ordered Ge0.75Si0.25 (No. 115), (101)-oriented surface, outermost layer GeSi, subsurface 2 Ge and, on the other side, outermost layer 2 Ge, subsurface GeSi by r2SCAN -> average surface formation energy 1.29 J/m^2, average isotropic surface stress (positive = tensile) 0.6 N/m
ThSiTe (No. 139), (001)-oriented surface, outermost layer Te, subsurface Th by r²SCAN+rVV10 -> work function Φ 5.09 eV
AuPdLaCa (No. 38), (011)-oriented surface, outermost layer half a layer of Ca, subsurface Pd and, on the other side, outermost layer half a layer of Ca, subsurface La by r2SCAN -> average surface formation energy 1.00 J/m^2, average isotropic surface stress (positive = tensile) 0.6 N/m
lead diselenide (No. 205), hydrogen interstitial by HSE06 -> acceptor ionization energy (0/−1) 0.00 eV, acceptor level (0/−1) below Ec 0.92 eV
C12H8CoN2O6 (No. 15), (001)-oriented surface, outermost layer 3 O, subsurface C, from the bulk band edges by HSE06 -> VBM depth below vacuum 7.88 eV
ZnNdAsO (No. 129), (102)-oriented surface, outermost layer ZnO, subsurface As, from the bulk band edges by HSE06 (remark: 4f levels left out) -> electron affinity (EA) 2.64 eV
ScY3O6 (No. 206), interstitial yttrium by r²SCAN with HSE06 band edges (remark: further charges may be stable) -> unpaired-spin count for q = +3 0.00, unpaired-spin count for q = +2 1, unpaired-spin count for q = +1 0.00
barium metasilicate (No. 19), missing silicon atom, at the defect's most favorable μ limit by r²SCAN with HSE06 band edges -> formation energy for EF in the middle of the band gap 3.67 eV
beta-silicon nitride, boron–boron defect pair (B_{Si}–B_{Si}) by PBE0 -> binding energy for (B_{Si}-B_{Si}) (q = -1) from B_{Si} (q = -1) + B_{Si} (q = 0) (positive = bound) 0.36 eV, binding energy for (B_{Si}-B_{Si}) (q = -2) from B_{Si} (q = -1) + B_{Si} (q = -1) (positive = bound) -0.75 eV
GaIn2BiS6 (No. 11), magnesium dopant on a gallium site, at the defect's most favorable μ limit by r²SCAN+rVV10 with HSE06 band edges -> ΔEf(q = -1) with the Fermi energy at the VBM 1.98 eV
HfZr5N6 (C2/m) by r2SCAN -> atomic volume 12.0 Å³/atom
PrRbTe4 (No. 125), (100)-oriented surface, outermost layer 2 Te, subsurface RbPr, from the bulk band edges by HSE06 (remark: 4f levels left out) -> electron affinity (EA) 3.53 eV
Ag6SiO8S (No. 141) by r2SCAN -> atomic volume 13.6 Å³/atom [observed: volume 13.75 Å³/atom (diffraction)]
Sr2YTaO6 (P21/c) by r2SCAN -> atomic volume 14.1 Å³/atom [observed: volume 14.04 Å³/atom (293 K, diffraction)]
ZnAg2SiSe4 (No. 82), phosphorus dopant on a silicon site by HSE06 -> donor level (+1/0) above Ev 1.61 eV, donor ionization energy (+1/0) 0.36 eV, acceptor ionization energy (0/−1) 1.80 eV, acceptor level (0/−1) below Ec 0.17 eV
Al4P6S18 (No. 5), chlorine dopant on a sulfur site, 4c site (0.08, 0.02, 0.76) by r²SCAN+rVV10 with HSE06 band edges (remark: further charges may be stable) -> zero-phonon transition energy for hole capture by the q = -1 defect 1.80 eV, Franck-Condon shift dFC for capture of a hole by a center of charge -1 0.57 eV, mean phonon energy Eph for capture of a hole by the -1 charge state 31 meV, lower limit of the Huang-Rhys parameter for hole capture at q = -1 18.2, classical NMP hole-capture barrier (initial charge state -1) 0.66 eV, photoluminescence peak energy for radiative recombination of a valence-band hole with the defect in charge state -1 1.23 eV